DFT results

When tetragonal TaNbSi2P2 [#99] is calculated with DFT-HSE06 (remark: doubtful: it includes the strain energy of another functional's geometry), the formation energy per atom is -0.75 eV/atom.
When trigonal Hf4In2CO [#164] is calculated with PET-OMat-S (machine-learned potential), the K_0 is 122 GPa.
We ran DFT-r2SCAN on TaRu3Ge2 [P4/mmm] (-1.6% uniaxial strain along [001]) (remark: doubtful) and found that its strain energy is 2.754 meV/atom.
When rhombohedral HgGa4P4Se [#160] is calculated with DFT-r2SCAN, the volume per atom is 21.7 A^3/atom.
We ran DFT-HSE06 on tetragonal LaCu2HgSi [#107] and found that its computed bandgap is 0.00 eV.
When tetragonal Al2TeSe4 [#87] is calculated with DFT (LDA) (remark: doubtful: the k-points may have missed a band edge, or a crossing of bands), the average electron effective mass is 0.91 m_e.
When Hg2Cd2Se3Te [Pm] (-1.5% biaxial strain in the (100) plane) is calculated with PET-OMAD-S+D3(BJ) (machine-learned potential), the strain energy is 3.239 meV/atom and the mean biaxial stress (tension positive) is -1.215 GPa.
When orthorhombic Hf2TiCoV4Ge4 [#38] is calculated with r2SCAN+rVV10 (remark: doubtful: the cell and its end members may not have kept one structure), the mixing energy relative to HfTiV2Ge2 and HfCoV2Ge2 in the I4mm structure is 22.21 meV/atom.
We ran SevenNet-l3i5 (machine-learned potential) on rhombohedral Mn2Nb5 [#166] and found that its volume per atom is 16.1 A^3/atom.
We ran DFT-HSE06 on rhombohedral Ag8SF6 [#148] (+0.5% biaxial strain in the (10-10) plane) and found that its computed direct gap E_g,dir is 1.304 eV.
When rhombohedral V2AuC [#160] is calculated with SOGGA (remark: doubtful: it includes the strain energy of another functional's geometry), the formation energy per atom is -0.43 eV/atom.
When monoclinic silver sulphide [#12] is calculated with rVV10, the frequency of the highest optical mode at Γ in the computed cell is 241.5 cm^-1.
When Ba2STe [R-3m] is calculated with DFT-HSE06, the computed direct gap E_g,dir is 2.726 eV.
We ran DFT-HSE06 on Ti2RuCu [P4/mmm] (remark: without LO-TO splitting) and found that its highest phonon wavenumber at q = 0 (without LO–TO splitting) is 308 cm^-1.
When trigonal Ca3Se2Te [#164] is calculated with DFT-r2SCAN, the average electron effective mass is 0.39 m_e.
When orthorhombic TiNbWAg [#47] is calculated with DFT-r2SCAN, the ρ_calc is 10.73 g/cm3, the average nearest-neighbor distance is 2.755 Å, the cell parameter a is 3.294 Å, the unit-cell parameter b is 4.417 Å, the unit-cell parameter c is 4.598 Å and the avg. NN distance at the Ag site (8 neighbors) is 2.792 Å.
When tetragonal ZrSn2GeO8 [#82] is calculated with AM05, the volume per atom is 10.9 A^3/atom.
We ran optB86b-vdW on orthorhombic IrAsTe [#31] and found that its formation energy per atom is -0.37 eV/atom.
We ran SevenNet-l3i5 (machine-learned potential) on tetragonal Ta3W2Ru [#123] (remark: without LO-TO splitting) and found that its highest phonon wavenumber at q = 0 (without LO–TO splitting) is 151 cm^-1.
When orthorhombic molybdenum diboride [#59] is calculated with r2SCAN+SOC, the volume per atom is 9.5 A^3/atom. Experimentally, MoB2 (P6/mmm) has a volume of 8.14 Å³/atom (diffraction).
When monoclinic NiAg2Cu3 [#10] is calculated with BLYP, the formation energy per atom is 0.14 eV/atom.
We ran HSEsol on cubic nickel monosilicide [#198] (on the lattice of NiGe) and found that its lowest optical phonon frequency at Γ (imaginary shown as negative) is 82.04 cm^-1.
We ran DFT-PBEsol on monoclinic Mg3ZnS3Te [#6] and found that its static relative permittivity is 8.2.
We ran DFT-HSE06 on rhombohedral Ge5C3 [#160] and found that its elastic tensor component C33 is 83.43 GPa, its elastic tensor component C44 is 1.78 GPa and its polycrystalline Poisson's ratio ν (Hill average) is 0.312.
When tetragonal Ca3Ag2Ge [#123] is calculated with DFT (LDA), the mean density of states in a window of roughly ±0.2 eV centred on E_F is 0.484 states/eV per atom.
When tetragonal HfNbSn [#107] is calculated with DFT-PBEsol, the formation energy per atom is -0.28 eV/atom.
We ran DFT-PBEsol on NaRhSSe [R3m] and found that its θ_D from the mean sound velocity is 265.9 K.
We ran WC on MoPt2-type VPt2 [#71] (+2% biaxial strain in the (001) plane) and found that its volume per atom is 14.6 A^3/atom. Measurements on unstrained VPt2 (Immm) find a volume of 14.39 Å³/atom (diffraction).
When tetragonal Cd4S2SeTe [#121] is calculated with DFT-PBEsol, the lowest optical phonon frequency at Γ (imaginary shown as negative) is 43.92 cm^-1.
When rhombohedral BaCuZnIn [#160] is calculated with DFT-PBEsol, the volume per atom is 25.2 A^3/atom.
When rhombohedral Ba2CaV2O8 [#166] is calculated with DFT-PBEsol (remark: doubtful), the hole effective mass (harmonic mean over directions) is 2.968 m_e.
We ran optB86b-vdW on orthorhombic Co4AlInGaGe [#25] and found that its mean density of states in a window of roughly ±0.4 eV centred on E_F is 0.596 states/eV per atom, its degree of spin polarisation around E_F is 9.48 % and its largest local spin magnetic moment μ_spin is 0.610 μB.